| compound | symmetry | case | experiment | method | remark | result |
|---|---|---|---|---|---|---|
| Li₄RhO₄ | P4₂/mcm | element: Rh | - | PBEsol+U+V (U and V by linear response) | - | E_g (PBEsol+U+V) 1.76 eV |
| Na₂CdZnSb₂ | Pmn2₁ | - | - | DFT (PBE) | - | E_form -0.3 eV per atom |
| Pa₂VN₃ | Immm | - | - | r2SCAN meta-GGA | - | max. atomic moment 1.17 μ_B; magnetization 0.00 T; modulus of the electron spin polarization P(E_F) 0.0 %; energy of the lowest non-ferromagnetic order relative to the ferromagnetic state -127 meV per magnetic atom |
| As₂TeSeS | P1 | - | - | r²SCAN+D4 | - | cell volume per atom 31 Å³/atom |
| RbNaTiO₃ | C2/c | - | - | r²SCAN+rVV10 | - | G-modulus 23 GPa; modulus of elasticity in tension 62 GPa |
| InIr3S6 | R3 | - | - | r2SCAN meta-GGA | - | magnetization M 0.0 μ_B/atom |
| PdSnTe | Pca2₁ | - | - | r²SCAN+rVV10 | - | E_form -0.5 eV per atom |
| LiRh₂Al₃ | P3̄m1 | - | - | r2SCAN meta-GGA | - | E_form -0.9 eV per atom |
| Al₂Se₃ | Pna2₁ | - | - | HSEsol | - | magnetization M 0.0 μ_B/atom |
| HgAu₂SnTe₄ | Pc | - | - | r²SCAN+rVV10 | - | cell volume per atom 33 Å³/atom |
| Cs2NaAuF6 | P4/mmm | - | - | r²SCAN+rVV10 | - | cell volume per atom 18 Å³/atom |
| NpGa₂ | C2/m | - | NpGa2 (P6/mmm): ordered moment = 2.39 μB (for Np, Mössbauer spectroscopy and magnetization) | r2SCAN meta-GGA | - | max. atomic moment 3.83 μ_B; magnetization 0.00 T; modulus of the electron spin polarization P(E_F) 0.0 %; energy of the lowest non-ferromagnetic order relative to the ferromagnetic state -15 meV per magnetic atom |
| LaTh₂FeSb₆ | C2 | - | - | r2SCAN meta-GGA | - | max. atomic moment 2.74 μ_B; energy of the lowest non-ferromagnetic order relative to the ferromagnetic state -128 meV per magnetic atom |
| IrAsTe | P2₁3 | - | - | r²SCAN+rVV10 | - | cell volume per atom 20 Å³/atom |
| Gd3Sn | Pm-3m | - | - | r2SCAN meta-GGA | - | computed bandgap 0.0 eV |
| KCrBr₂F₂ | P2/c | - | - | r²SCAN+U | - | crystal density 3.33 g/cm³; decomposition energy ΔE_d (compound minus competing phases) 55 meV atom⁻¹ |
| Ca2PN3 | Cmce | - | - | r2SCAN meta-GGA | - | E_form -1.3 eV per atom |
| YAgSi | P6̄2m | - | - | r2SCAN meta-GGA | - | E_form -0.6 eV per atom |
| SrB₂C₆ | P6/mmm | - | - | r2SCAN meta-GGA | - | crystal density 2.68 g/cm³; cohesive energy 6.88 eV per atom; N(E_F) 0.023 per eV per atom |
| Ti₂N | P6₃mc | - | - | r2SCAN meta-GGA | - | max. atomic moment 0.28 μ_B; magnetization 0.22 T; modulus of the electron spin polarization P(E_F) 36 %; energy of the lowest non-ferromagnetic order relative to the ferromagnetic state 5 meV per magnetic atom |
| Na₃SnF₅ | P2/m | - | - | r2SCAN meta-GGA | - | computed minimum direct energy gap 0.38 eV |
| Cr₃RhN | P4̄m2 | - | - | DFT (PBEsol) | - | crystal density 8.42 g/cm³; N(E_F) 1.07 per eV per atom |
| YPdAs | P6₃mc | - | - | r2SCAN meta-GGA | - | decomposition energy ΔE_d (compound minus competing phases) 17 meV atom⁻¹ |
| BaCoO2 | P3121 | - | - | PBEsol+U+V | - | PBEsol+U+V d-orbital weight at the VBM 23 %; average Hubbard interaction ⟨U⟩ by the linear-response (LR) method 7.57 eV; metal–ligand Hubbard ⟨V⟩ (LR) 1.38 eV |
| CsRaBiThO₆ | F4̄3m | - | - | HSE06 hybrid DFT | - | computed bandgap 3.1 eV |
| Ba₂CuSbO₆ | Fm3̄m | - | - | r2SCAN meta-GGA | - | max. atomic moment 0.90 μ_B; magnetization 0.00 T; modulus of the electron spin polarization P(E_F) 0.0 %; energy of the lowest non-ferromagnetic order relative to the ferromagnetic state -75 meV per magnetic atom |
| Ta₄W₃Os₂Cu | R3̄m | - | - | DFT (PBE) | - | magnetization M 0.0 μ_B/atom |
| SrLaNiO4 | I4mm | - | - | r²SCAN+U | the magnetic order is undecided | max. atomic moment 1.19 μ_B; magnetization 0.13 T; modulus of the electron spin polarization P(E_F) 100 %; energy of the lowest non-ferromagnetic order relative to the ferromagnetic state 1 meV per magnetic atom |
| Li₂CuN | P6/mmm | - | - | HSE06 hybrid DFT | - | computed bandgap 0.6 eV |
| Cs₂SbBrCl₄ | Cm | - | - | r²SCAN+rVV10 | - | E_form -1.7 eV per atom |
| LiTlF₄ | Cmmm | - | - | HSE06 hybrid DFT | - | computed bandgap 4.4 eV |
| ZnCoGeS₄ | I4̄2m | - | - | r2SCAN meta-GGA | - | E_form -0.6 eV per atom |